Calculated properties

According to DFT-LDA, orthorhombic nickel monosilicide (space group Pnma) (biaxially strained by +2% in the (100) plane) has a volume per atom of 11.8 Å³/atom. In the lab, unstrained NiSi (Pnma) shows a volume of 12.15 Å³/atom (diffraction).
According to r2SCAN meta-GGA, SrSiN<sub>2</sub> (space group Cmce) has a volume per atom of 13.7 Å³/atom. When SrSiN2 (P21/c) is measured, the volume is 13.71 Å³/atom (150 K, diffraction).
At the SevenNet-l3i5 (machine-learned potential) level, tantalum vanadium nitride (Ta<sub>4</sub>VN<sub>5</sub>) (space group P-6m2) shows a volume per atom of 10.7 Å³/atom.
At the CAM-B3LYP level, silver gallium aluminum selenide (AgGa<sub>4</sub>AlSe<sub>8</sub>) (space group P-42m) shows a volume per atom of 25.8 Å³/atom.
At the GFN1-xTB (tight binding) level, Zr<sub>3</sub>S<sub>2</sub>Se<sub>4</sub> (space group R3) (uniaxial strain ε = -2% along [0001]) (remark: doubtful: it relaxed to a cell whose proportions differ from the given one's by over 8%) shows a volume per atom of 23.3 Å³/atom.
At the PET-OMat-S (machine-learned potential) level, magnesium cadmium telluride (MgCd<sub>4</sub>Te<sub>5</sub>) (space group I-4m2) (biaxially strained by -2% in the (001) plane) shows a volume per atom of 35.5 Å³/atom.
According to HSE06 hybrid DFT, the Ni-Bi compound NiBi<sub>2</sub> (space group C2/m) (pressurized to 1.5 GPa) has a volume per atom of 22.9 Å³/atom.
According to DFT (PBEsol), the Zr-Nb-Cu compound Zr<sub>2</sub>Nb<sub>2</sub>Cu (space group I4/mmm) has a volume per atom of 18.1 Å³/atom.
According to vdW-DF3-opt1, the Cu-Ag-In compound Cu<sub>3</sub>AgIn (space group Cm) has a volume per atom of 14.4 Å³/atom.
At the HISS level, the V-Zn-Al compound VZnAl<sub>2</sub> (space group I-4m2) shows a volume per atom of 14.1 Å³/atom.
At the DFT (PBEsol) level, copper gallium chloride (CuGaCl<sub>4</sub>) (space group I-4) (biaxially strained by -2% in the (001) plane) shows a volume per atom of 24.6 Å³/atom. As measured, unstrained CuGaCl4 (P-42c) has a volume of 24.90 Å³/atom (288 K, diffraction).
At the HSE06 hybrid DFT level, the Ba-Cu-Al compound BaCu<sub>2</sub>Al (space group R-3m) shows a volume per atom of 23.6 Å³/atom.
At the OFR2 level, manganese osmium silicide (Mn<sub>2</sub>OsSi) (space group F-43m) (remark: not the ground state) shows a volume per atom of 11.9 Å³/atom.
According to PET-OMAD-S (machine-learned potential), NiAs-type MgO (space group P63/mmc) has a volume per atom of 9.6 Å³/atom. When MgO (Fm-3m) is measured, the volume is 9.35 Å³/atom (300 K, diffraction).
According to SCAN, thallium aluminum hydride (Tl<sub>2</sub>AlH<sub>5</sub>) (space group P4/mmm) has a volume per atom of 15.4 Å³/atom.
According to r²SCAN+D3(BJ), SrCaS2 (space group P4/mmm) (+1.5% biaxial strain in the (001) plane) has a volume per atom of 25.7 Å³/atom.
At the DFT (PBEsol) level, magnesium beryllium sulfide (Mg<sub>3</sub>BeS<sub>4</sub>) (space group R-3m) shows a volume per atom of 16.0 Å³/atom.
According to OFR2, rock-salt hafnium carbide (space group Fm-3m) has a volume per atom of 12.3 Å³/atom.
According to r2SCAN meta-GGA, GaAl4Sb5 (space group Cm) has a volume per atom of 29.3 Å³/atom.
At the DFT-LDA level, indium gallium aluminum nitride (InGa<sub>4</sub>AlN<sub>6</sub>) (space group P3m1) shows a volume per atom of 11.7 Å³/atom.
At the r2SCAN meta-GGA level, ScB<sub>3</sub>N<sub>4</sub> (space group Pm) shows a volume per atom of 8.2 Å³/atom.
According to DFT-LDA, K2LiAs (space group R3m) has a volume per atom of 26.8 Å³/atom.
At the HSE06 hybrid DFT level, the Ba-Cu-Au compound Ba<sub>2</sub>CuAu (space group R3m) shows a volume per atom of 39.3 Å³/atom.
At the rigid-ion Morse (force field) level, CaZrGeO5 (space group C2/c) shows a volume per atom of 13.7 Å³/atom.
According to r2SCAN meta-GGA, Au<sub>2</sub>SiS<sub>3</sub> (space group Cmc2<sub>1</sub>) has a volume per atom of 23.9 Å³/atom.
At the SevenNet-0 (machine-learned potential) level, RbO2Cl (space group Cmcm) (-1% biaxial strain in the (001) plane) (remark: doubtful: it relaxed to a cell whose proportions differ from the given one's by over 8%) shows a volume per atom of 21.9 Å³/atom.
At the HISS level, the Mo-Rh-Zn compound MoRh<sub>2</sub>Zn (space group P4/mmm) shows a volume per atom of 13.7 Å³/atom.
According to PET-OMat-S (machine-learned potential), Ag2SbAlTe4 (space group I-4) has a volume per atom of 34.8 Å³/atom.
At the PET-MAD-S 1.6 (machine-learned potential) level, indium aluminum sulfide (InAlS<sub>2</sub>) (space group C2/c) shows a volume per atom of 24.5 Å³/atom.
At the DFT (PBEsol) level, Sr4P2HBr (space group R-3m) shows a volume per atom of 27.9 Å³/atom.
According to HISS, Ca3NbO4 (space group P2/c) has a volume per atom of 12.5 Å³/atom.
At the DFT (PBEsol) level, the La-Ni-Zn compound La<sub>2</sub>NiZn (space group Amm2) (biaxially strained by -1.5% in the (001) plane) shows a volume per atom of 23.8 Å³/atom.